First-principles data

Formula & Space group & experiment & Method & Bulk modulus [GPa] \\
\hline
face-centered cubic titanium & - & Ti (P63/mmc): bulk modulus = 105 GPa & r2SCAN meta-GGA & 113 \\
Pb$_{2}$MgMoO$_{6}$ & Fm-3m & - & MACE-MPA-0 (machine-learned potential) & 132 \\
lithium bismuthate (LiBiO$_{3}$) & R-3c & - & SevenNet-0 (machine-learned potential) & 98 \\
NaSrTa$_{2}$O$_{6}$ & Cmmm & - & MACE-MPA-0 (machine-learned potential) & 160 \\